Al4NiCoRu2 (#166) | SevenNet-0 (machine-learned potential) | shear modulus (VRH average): 49.50 GPa | Young's modulus (Voigt–Reuss–Hill average): 137.0 GPa | C11: 275.9 GPa | C12: 162.3 GPa | C13: 149.0 GPa | C33: 299.1 GPa
Bi2LiAgO6 (#146) | WC (remark: doubtful: it includes the strain energy of another functional's geometry) | formation energy from the elements: -0.92 eV per atom
ordered W0.5Mo0.5S2 (#187), +1.5% uniaxial strain along [0001], other dimensions held | HSE06@PBE | computed min. direct gap: 2.043 eV; vs measured: unstrained W0.5Mo0.5S2 (alloy, P63/mmc): smallest direct gap = 1.86 eV (300 K, A exciton transition energy, exciton binding not added)
SnSi4C5 (R3m), -1.5% uniaxial strain along [11-20] | DFT-LDA | volume: 11.0 Å3/atom
NiCr2O3 (#164) | r²SCAN | net magnetization: 0.00 Bohr magnetons per atom
Cu2Au (#164), -3% uniaxial strain along [0001] | DFT-LDA (remark: without LO-TO splitting) | maximum zone-center phonon frequency (no LO-TO splitting): 266 cm⁻¹
PF4Br (P4/nmm), on the lattice of PF4I | DFT-LDA | electron effective mass m*: 0.72 m0
ordered GeSe0.5Te0.5, free-standing 2D crystal, +2% uniaxial strain in its plane, at right angles to a shortest lattice vector, other dimensions held | r2SCAN+rVV10 | directionally averaged hole effective mass (harmonic mean): 0.177 m0 | ΔE vs. the undeformed cell: 1.134 meV/atom | in-plane uniaxial stress (+ tensile, − compressive): 0.942 N/m
Sn5SiGe6 (#157), +1% biaxial strain in the (0001) plane | r²SCAN | ΔE vs. the undeformed cell: 2.452 meV/atom | mean biaxial stress (tension positive): 1.321 GPa
Rh4TiScLi2 (#166) | GGA-PBEsol (remark: doubtful: it includes the strain energy of another functional's geometry) | formation energy from the elements: -0.57 eV per atom
In2AlGa3N6 (#157) | GFN1-xTB (tight binding) | compression modulus: 91 GPa
ZrSi2N4 (#11) | GFN1-xTB (tight binding) | computed electronic band gap: 1.26 eV
Ga3Al2As4Bi (#160) | DFT-LDA | volume: 23.9 Å3/atom
1T-TaS2 (P-3m1) | r2SCAN+rVV10 | volume: 19.5 Å3/atom; vs measured: TaS2 (Fmm2): volume = 35.06 Å³/atom (diffraction)
YLiS2 (#166) | GGA-PBEsol | ε(0): 17.5
TiCo (Pm-3m), +1.5% biaxial strain in the (001) plane, other dimensions held | r²SCAN | density of electronic states g(E) within roughly 0.2 eV on either side of the Fermi level: 0.595 states/eV per atom | mean Fermi velocity ⟨v_F⟩: 4.109 10⁵ m/s | spin polarization near the Fermi level: 64.20 % | largest local magnetic moment (spin contribution): 1.424 Bohr magnetons | ΔE vs. the undeformed cell: 6.007 meV/atom | mean biaxial stress (tension positive): 5.253 GPa
PbRu2SrO6 (#123), at 2 GPa | LDA (VWN) | density of electronic states g(E) within roughly 0.2 eV on either side of the Fermi level: 1.024 states/eV per atom
TiMg2GeO6 (#146) | MACE-MPA-0 (machine-learned potential) (remark: without LO-TO splitting) | maximum zone-center phonon frequency (no LO-TO splitting): 684 cm⁻¹
SnPtS4 (C2/m), -1.5% uniaxial strain along [001] | PBE+D3(BJ) | volume: 20.8 Å3/atom
ordered Ta1.5Nb0.5Se5 (#6) | RPBE (remark: doubtful: it includes the strain energy of another functional's geometry) | formation energy from the elements: -0.42 eV per atom
ordered Ba0.5Sr0.5TiO3 (#38) | GGA-PBEsol (remark: doubtful) | directionally averaged hole effective mass (harmonic mean): 1.176 m0
Co3Al (#221) | MACE-MPA-0 (machine-learned potential) | volume: 11.3 Å3/atom
MoTiN (#109), +1.2% uniaxial strain along [100] | PET-MAD-S 1.6 (machine-learned potential) | ΔE vs. the undeformed cell: 1.734 meV/atom | σ (uniaxial, tension positive): 3.917 GPa
Cd2HgS2Se (P3m1) | GGA-PBE | volume: 27.6 Å3/atom